{"compound": "monoclinic LaAlSe₂", "space_group": "Pm", "method": "PET-OMAD-S (machine-learned potential)", "bulk elastic modulus [GPa]": 55}
{"compound": "trigonal Pt₂Ag", "space_group": "P3̄m1", "method": "revTPSS", "formation energy [eV per atom]": 0.00}
{"compound": "monoclinic In₂NbVO₈", "space_group": "C2/m", "system": "2/2 superlattice", "method": "rVV10", "calculated energy gap [eV]": 2.98}
{"compound": "hexagonal ScTiCuAl₃", "space_group": "P6̄m2", "system": "2/2 superlattice", "method": "DFT (LDA)", "density of states within about 0.4 eV of the Fermi energy [states/eV per atom]": 0.624}
{"compound": "monoclinic KNaIn₂As₂", "space_group": "P2₁/m", "system": "2/2 superlattice", "method": "MS0", "remark": "doubtful", "directionally averaged hole effective mass (harmonic mean) [m_0]": 0.918}
{"compound": "trigonal Zn₂SeS", "space_group": "P3m1", "system": "4/4 superlattice", "method": "HSE06@PBE", "calculated energy gap [eV]": 2.40}
{"compound": "monoclinic CaMgTaN₃", "space_group": "C2", "method": "MS-B86bl", "remark": "doubtful: it includes the strain energy of another functional's geometry", "formation energy [eV per atom]": -0.98}
{"compound": "tetragonal MnCo₂Al₄", "space_group": "P4/mmm", "method": "DFT (r2SCAN)", "remark": "not the ground state; doubtful", "density of states within about 0.4 eV of the Fermi energy [states/eV per atom]": 0.442, "spin polarization near the Fermi level [%]": -8.47, "largest on-site spin moment [μ_B]": 2.717}
{"compound": "TaCoMo", "space_group": "Imma", "system": "1 + 1 superlattice", "method": "DFT-PBEsol", "mean atomic volume [Å³ per atom]": 14.4}
{"compound": "cubic YOs₂", "space_group": "Fd3̄m", "method": "HISS", "mean atomic volume [Å³ per atom]": 17.6}
{"compound": "trigonal Ba₂Sr₂Pt₂AuZn", "space_group": "P3m1", "system": "4/4 superlattice", "method": "hybrid DFT (HSE06)", "calculated energy gap [eV]": 0.00}
{"compound": "hexagonal Sc₂Co₃Ir₃B₄", "space_group": "P6/mmm", "system": "2/2 superlattice", "method": "PET-OMat-S (machine-learned potential)", "formation energy [eV per atom]": -0.53}
{"compound": "TiZnGa", "space_group": "P63/mmc", "method": "hybrid DFT (HSE06)", "bulk elastic modulus [GPa]": 121}
{"compound": "tetragonal WFePt₂", "space_group": "P4/mmm", "method": "DFT (LDA)", "formation energy [eV per atom]": -0.22}
{"compound": "MgCdSe2", "space_group": "I-42d", "method": "hybrid DFT (HSE06)", "formation energy [eV per atom]": -1.08}
{"compound": "Heusler Co₂MnSi", "space_group": "Fm3̄m", "method": "DFT (LDA)", "density of states within about 0.4 eV of the Fermi energy [states/eV per atom]": 0.469, "spin polarization near the Fermi level [%]": 32.30, "largest on-site spin moment [μ_B]": 2.789, "observed": "ordered moment = 3.57 μB (Heusler, for Mn)"}
{"compound": "orthorhombic Hf₂MnNi₂", "space_group": "Immm", "method": "DFT-PBEsol", "mean atomic volume [Å³ per atom]": 14.9}
{"compound": "cubic VCo₃", "space_group": "Pm3̄m", "method": "vdW-DF3-opt2", "density of states within about 0.4 eV of the Fermi energy [states/eV per atom]": 0.968}
{"compound": "orthorhombic Pd₂AlCu", "space_group": "Pmmm", "system": "3/3 superlattice", "method": "DFT-PBEsol", "mean atomic volume [Å³ per atom]": 13.5}
{"compound": "Cu10AlIn", "space_group": "P-62m", "system": "1 + 1 superlattice", "method": "MACE-MPA-0 (machine-learned potential)", "G_VRH [GPa]": 39.30, "Young's modulus (Voigt–Reuss–Hill average) [GPa]": 106.5, "C11 [GPa]": 174.1, "C12 [GPa]": 116.0, "C13 [GPa]": 76.20, "C33 [GPa]": 221.9}
{"compound": "AgScS2", "space_group": "I-42d", "method": "HLE17", "average electron effective mass [m_0]": 1.60}
{"compound": "MgSnSi₂O₆", "system": "two-dimensional crystal, bilayer, parallel stacking, Sn over Si", "method": "r²SCAN+D3(BJ)", "bilayer binding energy [J/m²]": 0.203}
{"compound": "CsCl-type NdHg", "method": "DFT (r2SCAN)", "remark": "doubtful: the cells may be in different spin or electronic states, so their differences needn't come from the stated change", "net magnetization [μB per atom]": 1.91}
{"compound": "chromium sulfide chloride (CrSCl)", "system": "two-dimensional crystal, bilayer, parallel stacking, Cl over Cr", "method": "r²SCAN+rVV10", "calculated energy gap [eV]": 1.34}
{"compound": "orthorhombic tin monoxide (SnO)", "space_group": "Pbcm", "method": "evGW0@PBEsol", "calculated energy gap [eV]": 2.43, "observed": "SnO (P4/nmm): band gap = 0.7 eV"}
{"compound": "tetragonal GdLuTi₄Ir₄", "space_group": "P4/nmm", "system": "2/2 superlattice", "method": "hybrid DFT (HSE06)", "density of states within about 0.4 eV of the Fermi energy [states/eV per atom]": 0.589, "spin polarization near the Fermi level [%]": 2.61, "largest on-site spin moment [μ_B]": 7.343}
{"compound": "marcasite-type osmium dinitride", "method": "PET-OMat-S (machine-learned potential)", "bulk elastic modulus [GPa]": 353, "observed": "bulk modulus = 358 GPa (synchrotron XRD in diamond-anvil cell)"}
{"compound": "tetragonal Hf₄Fe₃Ir", "space_group": "P4/mmm", "method": "hybrid DFT (HSE06)", "density of states within about 0.4 eV of the Fermi energy [states/eV per atom]": 0.503, "spin polarization near the Fermi level [%]": -2.48, "largest on-site spin moment [μ_B]": 2.680}
{"compound": "Ba2CuAs", "space_group": "Fm-3m", "method": "DFT-PBEsol", "remark": "doubtful: the gap is so narrow that the bands may be inverted", "directionally averaged hole effective mass (harmonic mean) [m_0]": 0.289}
{"compound": "CdZn5Se3S3", "space_group": "R3", "system": "1 + 1 superlattice", "method": "DFT (LDA)", "directionally averaged hole effective mass (harmonic mean) [m_0]": 0.275}
{"compound": "tetragonal BaLa₂O₂", "space_group": "I4/mmm", "method": "BLYP", "calculated energy gap [eV]": 0.00}
{"compound": "BaPtInGe2", "space_group": "I4mm", "method": "DFT (LDA)", "mean atomic volume [Å³ per atom]": 22.3}